First-principles data

compound & symmetry & system & measured & theory & remark & result \\
\hline
F6 K1 Mg2 Na1 & Fm3̄m, no. 225 & - & - & r2SCAN+U & - & net magnetization 0.00 Bohr magnetons per atom \\
Al2 Be1 O4 & P6₃mc, no. 186 & - & Al2 Be1 O4 (orthorhombic, Pnma): density 3.65 g/cm³ (298 K) & r2SCAN & - & theoretical density 3.71 g/cm^3; E_compound − E_competing phases 31 meV atom⁻¹; cohesion energy 6.39 eV atom⁻¹ \\
Au1 In1 P2 S6 & P3̄1c, no. 163 & - & - & r2SCAN+rVV10 & - & theoretical density 4.40 g/cm^3; E_compound − E_competing phases 62 meV atom⁻¹; cohesion energy 3.53 eV atom⁻¹ \\
Ag1 F7 Ru1 & P2₁, no. 4 & - & Ag1 F7 Ru1 (P21/c): volume 14.41 Å³/atom (diffraction) & r2SCAN+rVV10 & - & average volume per atom 13.8 Å³ per atom \\
Ge1 Pt1 Zr1 & Pnma, no. 62 & - & - & r2SCAN+rVV10 & - & net magnetization 0.00 Bohr magnetons per atom \\
Pt5Sn & Cmmm & - & - & PBE & - & incompressibility 214 GPa \\
Li2 Mn1 O4 Sn1 & P2/c, no. 13 & - & - & r2SCAN+U & - & average volume per atom 10.4 Å³ per atom \\
F6 Pb2 Sn1 & P4/nmm, no. 129 & - & - & r2SCAN & - & net magnetization 0.00 Bohr magnetons per atom \\
Ti9N & P-3m1 & - & - & r2SCAN & - & average volume per atom 15.8 Å³ per atom \\
Ta2RuB2 & P4/mnc & - & - & PBE & - & modulus of rigidity (G) 163 GPa; E-modulus 412 GPa \\
Fe2 In1 Ta1 & Fm3̄m, no. 225 & no spin & - & r2SCAN & - & modulus of rigidity (G) 130 GPa; E-modulus 325 GPa \\
Cl6 Na2 W1 & P2₁/c, no. 14 & - & - & r2SCAN+rVV10 & - & net magnetization 0.00 Bohr magnetons per atom \\
Ba2GdPaO6 & Fm-3m & - & - & r2SCAN & - & theoretical density 7.24 g/cm^3; cohesion energy 6.71 eV atom⁻¹ \\
As1 Os1 Te1 & P2₁/c, no. 14 & - & density 10.99 g/cm³ (arsenopyrite type, 298 K, X-ray density) & r2SCAN & - & theoretical density 10.83 g/cm^3; cohesion energy 4.55 eV atom⁻¹ \\
Hf1 Te5 Th1 & P2₁/m, no. 11 & - & - & r2SCAN+rVV10 & - & formation energy -1.05 eV atom⁻¹ \\
KZnP & P63/mmc & - & volume 24.48 Å³/atom (diffraction) & r2SCAN+rVV10 & - & average volume per atom 23.7 Å³ per atom \\
Cu3 K1 Na2 Te3 & P6̄m2, no. 187 & - & - & HSE06 & - & calculated band gap 1.68 eV \\
Ce1 Cu1 Si2 & Cmcm, no. 63 & - & - & r2SCAN & - & average volume per atom 18.0 Å³ per atom \\
Eu1 Ni1 Sn2 & Cmcm, no. 63 & - & - & r2SCAN & - & incompressibility 63 GPa \\
I6 Rb2 Te1 & I4/m, no. 87 & - & - & HSE06 & - & calculated smallest direct band-gap energy E_g,dir 2.32 eV \\
Bi1 Br2 O2 Sc1 & P4mm, no. 99 & - & - & HSE06 & - & calculated band gap 3.83 eV \\
Cu1 K1 S3 Th1 & Cmcm, no. 63 & - & - & r2SCAN+rVV10 & - & S release energy relative to solid S 1.32 eV per S atom; weight loss as sulfur in the first decomposition step 3.7 % \\
Ag1 Ho1 Se2 & I4̄2d, no. 122 & - & - & r2SCAN & 4f levels left out & calculated band gap 2.23 eV \\
HfPtGa & P63/mmc & no spin & - & r2SCAN & - & formation energy -0.93 eV atom⁻¹ \\